## LiLuO2 (P3m1)
r2SCANh results
mean atomic volume: 12.4 Å3/atom

## Co3V2O7(OH)2 (P-3m1)
r2SCAN+U results
mean atomic volume: 13.5 Å3/atom

## CsSb(PO4)2 (P-3)
DFT-r2SCAN results
mean atomic volume: 15.7 Å3/atom
observed: volume = 15.50 Å³/atom (293 K, diffraction)

## Ti2OsIrCu (I4mm)
DFT-PBE results
mean atomic volume: 14.4 Å3/atom

## LiScPb (P6_3/mmc)
DFT-r2SCAN results
mean atomic volume: 20.8 Å3/atom

## K2OsO2Cl4 (I4/mmm)
DFT-PBE results
mean atomic volume: 25.6 Å3/atom
observed: volume = 23.76 Å³/atom (diffraction)

## Ag2GaAlTe4 (I-4)
r2SCAN+rVV10 results
mean atomic volume: 30.2 Å3/atom

## LuSn2NbO6 (R-3)
DFT-r2SCAN results
mean atomic volume: 14.1 Å3/atom